Simulation summary

Calculations on Ti₃Lu₄O₁₂ [R3̄, #148] with SevenNet-0+D3(BJ) (machine-learned potential) yield a bulk modulus of 156 GPa.

With MACE-MPA-0 (machine-learned potential), we obtain for Sn7Ge [Cm] a bulk modulus of 40 GPa.

With SevenNet-l3i5 (machine-learned potential), we obtain for matlockite (PbFCl) a bulk modulus of 40 GPa.

Calculations on ordered Zr₀.₅Ti₀.₅N [P4/mmm, #123] with DFT (PBEsol) yield a bulk modulus of 276 GPa.

Calculations on AlGaIn₂O₆ [P6̄m2, #187] with SevenNet-l3i5+D3(BJ) (machine-learned potential) yield a bulk modulus of 178 GPa.

When Cu (Fm-3m) is measured, the bulk modulus is 139 GPa (fcc, synchrotron powder XRD under pressure). Calculations on Cu [Fm3̄m, #225] with SevenNet-l3i5 (machine-learned potential) yield a bulk modulus of 155 GPa.

When GaN (P63mc) is measured, the bulk modulus is 210 GPa (isotropic average of measured elastic constants). With DFT (PBEsol), we obtain for zinc-blende GaN [F-43m] a bulk modulus of 188 GPa.

With rVV10, we obtain for MoO₃-II [P2₁/m, #11] a bulk modulus of 56 GPa.

With DFT (PBEsol), we obtain for SnSi3O8 [Immm] a bulk modulus of 256 GPa.

In the lab, unstrained TiN (rock salt (B1), Fm-3m) shows a bulk modulus of 288 GPa. Calculations on TiN [Fm3̄m, #225] (using the ZrN cell parameters) with PET-MAD-S 1.6 (machine-learned potential) yield a bulk modulus of 89 GPa.

With r2SCAN+D3(BJ)-ATM, we obtain for WSSe [P6̄m2, #187] a bulk modulus of 54 GPa.

With r2SCAN meta-GGA, we obtain for InAg₂Mg [Fm3̄m, #225] a bulk modulus of 81 GPa.

With SevenNet-0 (machine-learned potential), we obtain for Ga₂Ti₄CN [P3̄m1, #164] a bulk modulus of 150 GPa.

Calculations on ZnPbTe₂ [R3̄m, #166] with MACE-MPA-0 (machine-learned potential) yield a bulk modulus of 45 GPa.

Calculations on NaCaIn3P4 [P-43m] with PBE+D4 yield a bulk modulus of 51 GPa.

Calculations on BaSrZr2O6 [Pmm2] with rigid-ion Morse (force field) (remark: doubtful) yield a bulk modulus of 181 GPa.